Crystal  Method  Incompressibility [GPa]  observed
half-Heusler titanium nickel stannide  optB86b-vdW  132  bulk modulus = 124.9 GPa
delafossite copper(I) chromite  optB88-vdW, Reuss's bound, as under hydrostatic pressure  136  bulk modulus = 156.7 GPa (powder, high-pressure X-ray diffraction)